Simulation summary

According to LDA, NiRhSb (space group P4/nmm) has a D(E) averaged from about 0.2 eV below to about 0.2 eV above EF of 0.175 states/eV per atom. According to r2SCAN, CaO₂ (calcium peroxide) (space group Immm) has a volume per atom of 12.8 Å^3/atom. At the PET-OMAD-S (machine-learned potential) level, Al₆CuBa (space group P4/mmm) shows a formation enthalpy of -0.17 eV per atom. At the PBEsol on HSE06 bands+SOC level, AlBP2 (space group P-4m2) (-0.5% uniaxial strain along [110]) shows a μn (directional avg., T = 300 K) of 376.8 cm²/(V s), an electron mobility parallel to the applied stress at 300 K of 263.9 cm²/(V s), a μn (⊥ stress, avg., 300 K) of 433.3 cm²/(V s), a hole mobility μh at 300 K (averaged over directions) of 502.5 cm²/(V s) and a μp (∥ stress, 300 K) of 500.4 cm²/(V s). According to PBE0, ZnMgTlBO₃Br₂ (space group R3) has a compression modulus of 35 GPa. According to AM05, half-Heusler SnAlLi (space group F-43m) has a lowest optical phonon frequency at Γ (imaginary shown as negative) of 268.0 1/cm. At the HSE06 level, GaAl₄P₃Se₃ (space group Pmm2) shows a calculated band-gap energy of 1.79 eV. At the WC level, Ta₂SiP₃ (space group P-4m2) (in the Hf₂SiP₃ lattice) shows a D(E) averaged from about 0.2 eV below to about 0.2 eV above EF of 0.304 states/eV per atom. According to r2SCAN, wurtzite magnesium selenide (space group P6₃mc) (uniaxial strain ε = +0.75% along [11-20]) has a strain energy of 0.216 meV per atom and a uniaxial stress (tension positive) of 0.360 GPa. At the PET-OMAD-S (machine-learned potential) level, AgScO₂ (space group P6₃/mmc) (biaxial ε∥ = -1%, (0001) plane) shows a strain energy of 2.001 meV per atom and a mean in-plane stress σ∥ (positive = tensile) of -2.405 GPa. At the DD-RSH-CAM level, InPSTe3 (space group P1) shows a calculated band-gap energy of 1.31 eV. At the MACE-MPA-0 (machine-learned potential) level, Ta₂AgLiO₆ (space group R3) shows a shear sound speed (polycrystalline) of 2.849 km/s and a Debye temperature ΘD from the average sound velocity of 412.6 K. At the PBEsol level, Y₄Sr₃O₉ (space group R3) shows a formation enthalpy of -3.29 eV per atom. At the BLYP level, In₂Cu₂Co (space group P3m1) (pressurized to 16 GPa) shows a volume per atom of 15.5 Å^3/atom. According to PBEsol, V₄NbZr (space group F-43m) has a lowest optical phonon frequency at Γ (imaginary shown as negative) of 172.2 1/cm. According to SCAN+rVV10, YLa₃O₄F₄ (space group I4mm) has a hole effective mass mh* harmonically averaged over directions of 2.513 m_0 and a ΔE_mix vs. P4/nmm YOF and P4/nmm LaOF of 16.23 meV per atom. At the r2SCAN level, AuCuHgSiS4 (space group I-4) shows a unit-cell parameter a of 5.580 angstrom, a lattice parameter c of 10.53 angstrom, a density of 6.253 g cm⁻³ and an average nearest-neighbour interatomic distance of 2.266 angstrom. At the PBEsol level, hexagonal La2O3 (space group P-3m1) (-1.5% uniaxial strain along [1-100]) shows a volume per atom of 15.9 Å^3/atom. In the lab, unstrained La2O3 (Ia-3) shows a volume of 18.62 Å³/atom (diffraction). According to r2SCAN, CoLaSi₂ (space group Cmcm) has a D(E) averaged from about 0.2 eV below to about 0.2 eV above EF of 0.479 states/eV per atom, a spin polarisation in the vicinity of the Fermi level of 13.20 % and a highest spin magnetic moment among all atomic sites of 0.822 μ_B. At the TASK level, RhIrMnTa (space group Pmmm) shows a calculated band-gap energy of 0.00 eV. At the r²SCAN+D3(BJ) level, Ga₅InTe₃Se₃ (space group Cm) shows a lowest optical phonon frequency at Γ (imaginary shown as negative) of 42.55 1/cm. At the r2SCAN level, HgZn₂Rb₃Cs₃Te₃ (space group Imm2) shows an average distance between Zn and its 8 nearest neighbours of 3.816 angstrom. At the r²SCAN+D3(BJ) level, ZrSSe (space group P3m1) shows a lowest optical phonon frequency at Γ (imaginary shown as negative) of 22.50 1/cm. At the r2SCAN level, ZnSc₂GeO₆ (space group R3) shows a formation enthalpy of -2.77 eV per atom.